Calculated properties

## Sr5P2 (space group C2/c, No. 15)
r2SCAN+rVV10 results
calculated E_g: 0.0 eV

## As1.267Bi0.733Te3 (space group R-3m, No. 166), randomly substituted solid solution
HSE06 results
calculated E_g: 0.9 eV

## Mn0.762Mg1.238Si (space group Fm-3m, No. 225), randomly substituted solid solution
HSE06 results
calculated E_g: 0.6 eV

## Cs3Ag2AcF9 (space group P-3m1, No. 164)
HSE06 results
calculated E_g: 0.4 eV

## NiPd7 (space group Fm-3m, No. 225)
r2SCAN results
calculated E_g: 0.0 eV

## SrLa2Y (space group R-3m, No. 166)
r2SCAN results
calculated E_g: 0.0 eV

## La6CP2 (space group P2_1/c, No. 14)
r2SCAN+rVV10 results
calculated E_g: 0.0 eV

## Mg2MnTcN4 (space group P2, No. 3)
HSE06 results
calculated E_g: 1.0 eV

## monoclinic silver orthovanadate
GW (G0W0@r2SCAN) results
calculated E_g: 2.2 eV

## As1.533Bi0.467Te3 (space group R-3m, No. 166), randomly substituted solid solution
HSE06 results
calculated E_g: 0.8 eV

## Li2IrO3 (lithium iridate) (space group C2/c, No. 15)
HSE06 results
calculated E_g: 1.7 eV
experiment: Li2IrO3 (C2/m): band gap = 0.34 eV (optical conductivity onset)

## Cu2GaAlS4 (space group I-4, No. 82)
GW (G0W0@r2SCAN) results
calculated E_g: 2.7 eV

## Rb8Br4Cl3 (space group C2/m, No. 12)
HSE06 results
calculated E_g: 0.7 eV

## VOIBr2 (space group P-1)
r2SCAN+rVV10 results
calculated E_g: 0.5 eV

## Sr5In2N4 (space group Cmce, No. 64)
r2SCAN results
calculated E_g: 0.0 eV

## thiospinel iron chromium sulfide
r2SCAN results
calculated E_g: 0.3 eV

## HgP2 (space group P6_3/mmc, No. 194)
HSE06 results
calculated E_g: 0.4 eV

## PbReO4Cl (space group Pmn2_1, No. 31)
GW (G0W0@r2SCAN) results
calculated E_g: 5.7 eV

## Rb3Ce3HfS8 (space group R-3m, No. 166)
HSE06 results
calculated E_g: 2.7 eV

## K2NiI2Br2 (space group Fmmm, No. 69)
HSE06 results
calculated E_g: 2.1 eV

## Ca2RuO4 (dicalcium ruthenate) (space group Cmce, No. 64)
HSE06 results
calculated E_g: 0.1 eV

## Cu2MoO4 (space group Fd-3m)
GW (G0W0@r2SCAN) results
calculated E_g: 1.4 eV

## NiCrCl6 (space group P-31m, No. 162)
HSE06 results
calculated E_g: 0.1 eV

## CuInSeS (space group I2_12_12_1, No. 24)
GW (G0W0@HSE06) results
calculated E_g: 1.2 eV
experiment: CuInSeS (I-42d): band gap = 1.25 eV (powder, diffuse reflectance)

## Ca3PaPu2N6 (space group C2/m, No. 12)
HSE06 results
calculated E_g: 0.8 eV

## Ag2CuPSe4 (space group I-4)
GW (G0W0@r2SCAN) results
calculated E_g: 1.3 eV

## TlFeVS3 (space group P2_1/m, No. 11)
HSE06 results
calculated E_g: 1.3 eV

## Cs2Ce2YS6 (space group C2/m, No. 12)
HSE06 results
calculated E_g: 1.4 eV

## BaRhO3 (space group R-3m)
HSE06 results
calculated E_g: 0.7 eV

## Ca3Pa2PuAs6 (space group C2/m, No. 12)
HSE06 results
calculated E_g: 0.5 eV

## pyrite-type ruthenium diselenide, on the r2SCAN structure
G0W0@r2SCAN, plus r2SCAN's shift by spin-orbit coupling results
calculated E_g: 0.7 eV
experiment: band gap = 0.9 eV

## CaTiF6 (calcium hexafluorotitanate) (space group Fm-3m, No. 225)
GW (G0W0@r2SCAN) results
calculated E_g: 9.4 eV